First-principles data

compound & space group & theory & result & measured \\
\hline
Cu5HgSn2Te4Se4 & P-42m & r²SCAN & calculated band gap 0.00 eV & - \\
inverse spinel nickel gallate & Imma & r²SCAN+U & density 6.16 g/cm³; energy above competing phases 6 meV/atom & - \\
Sr2Te5F2 & Cmcm & rev-vdW-DF2 & volume 28.5 Å³/atom & - \\
aluminum orthoborate & P6322 & r²SCAN with the gap of HSE06, with independent particles & highest principal long-wave refractive index 1.74; energy of the single oscillator that stands for its dispersion 13.6 eV & - \\
BaKrF8 & P422 & HSE06 & calculated band gap 2.99 eV & - \\
ZrNbB4 & P6/mmm & r²SCAN & phonon-limited resistivity at 300 K along the best direction in r2SCAN 6.17 μΩ cm; ratio of the highest to the lowest resistivity by direction in r2SCAN 1.26; phonon-limited resistivity at 77 K by Ziman's formula in r2SCAN 0.41 μΩ cm; rise of the phonon-limited resistivity with temperature at 300 K in r2SCAN 0.491 % per K; Drude lifetime of the electrons at 300 K in r2SCAN 15.0 fs; plasma energy in r2SCAN 7.01 eV & - \\
RhPdAs & F-43m & a learned potential, on a structure that the potential relaxed and DFT didn't & volume by a learned potential, on a structure that it relaxed and DFT didn't 15.73 Å³ per atom; formation energy by a learned potential, on a structure that it relaxed and DFT didn't -0.404 eV per atom; energy above rivals by a learned potential, on a structure that it relaxed and DFT didn't 122 meV per atom & - \\
Tl2InGaTe4 & I-42m & HSE06 & calculated band gap 0.93 eV & Tl2InGaTe4 (alloy, I4/mcm): band gap 0.85 eV (thermal gap from resistivity and Hall carrier density) \\
Ir3SbTe2 & P-3m1 & r²SCAN+D4 & calculated band gap 0.00 eV & - \\
CaLaAgSb2 & Cmc21 & r²SCAN & density 5.72 g/cm³; energy above competing phases 94 meV/atom; cohesive energy 3.80 eV/atom & - \\
RbBa2Zr2N4F & I4/mmm & r²SCAN & net moment 0.00 μB/atom & - \\
K2TaWO6 & Fm-3m & r²SCAN & volume 12.4 Å³/atom & - \\